Simulation summary

With PBE, we obtain for CoRhNi2Cu2 (P3m1) (1 + 1 superlattice) a density of states within about 0.4 eV of the Fermi energy of 1.117 states/eV per atom, a spin polarisation near the Fermi level of -45.38 % and a highest spin moment of any atom of 1.705 μB.

With r2SCAN, we obtain for CoNiSi2Ge2 (P4/mmm) (2 + 2 superlattice) a density of states within about 0.4 eV of the Fermi energy of 0.262 states/eV per atom.

With r2SCAN, we obtain for FeCoPtNi (R3m) a density of states within about 0.4 eV of the Fermi energy of 1.038 states/eV per atom, a spin polarisation near the Fermi level of -71.03 % and a highest spin moment of any atom of 3.079 μB.

Calculations on SnGeSi6 (P3m1) (2 + 2 superlattice) with LDA yield a density of states within about 0.4 eV of the Fermi energy of 0.115 states/eV per atom.

Calculations on orthorhombic PdGe with rSCAN yield a density of states within about 0.4 eV of the Fermi energy of 0.261 states/eV per atom.

Calculations on hcp Pd (P63/mmc) with r2SCAN (remark: doubtful) yield a density of states within about 0.4 eV of the Fermi energy of 1.711 states/eV per atom.

With PBEsol, we obtain for Co2SSe (P-6m2) a density of states within about 0.4 eV of the Fermi energy of 0.890 states/eV per atom.

Calculations on rock-salt HfN (Fm-3m) with r2SCAN yield a density of states within about 0.4 eV of the Fermi energy of 0.292 states/eV per atom, a Voigt–Reuss–Hill shear modulus of 167.9 GPa, an isotropic Young's modulus in the Voigt–Reuss–Hill (VRH) scheme of 420.8 GPa, a single-crystal elastic constant C11 of 614.3 GPa, a single-crystal elastic constant C12 of 118.1 GPa and a single-crystal elastic constant C44 of 128.7 GPa. Experimentally, it has a shear modulus of 174 GPa (rock salt), a Young's modulus of 420 GPa (ceramic, 298 K, 5% porosity), a C11 of 679 GPa (295 K, neutron scattering), a C12 of 119 GPa (295 K, neutron scattering) and a C44 of 150 GPa (295 K, neutron scattering).

Calculations on HfZrS2SeTe (Pm) (2 + 2 superlattice) with r2SCAN+D3(BJ) yield a density of states within about 0.4 eV of the Fermi energy of 0.162 states/eV per atom.

Calculations on Ba2TaSnO6 (Fm-3m) (1 + 1 superlattice) with LDA yield a density of states within about 0.4 eV of the Fermi energy of 0.174 states/eV per atom.

With r2SCAN, we obtain for Cu3TeSe (P4mm) (1 + 1 superlattice) a density of states within about 0.4 eV of the Fermi energy of 0.388 states/eV per atom.

With optB88-vdW, we obtain for PdCuInBi (P3m1) a density of states within about 0.4 eV of the Fermi energy of 0.426 states/eV per atom.